Compound; Symmetry; Case; expt.; Method; Result
WMo; P4/nmm; -; -; EAM (force field); volume per atom 15.8 A^3/atom
Zr2N2S; P-3m1, #164; -1% biaxial strain in the (0001) plane; Zr2N2S (P63/mmc): optical gap = 2.9 eV (film, nanostructure, 99 nm, ellipsometry); HSE06; calculated energy band gap 1.47 eV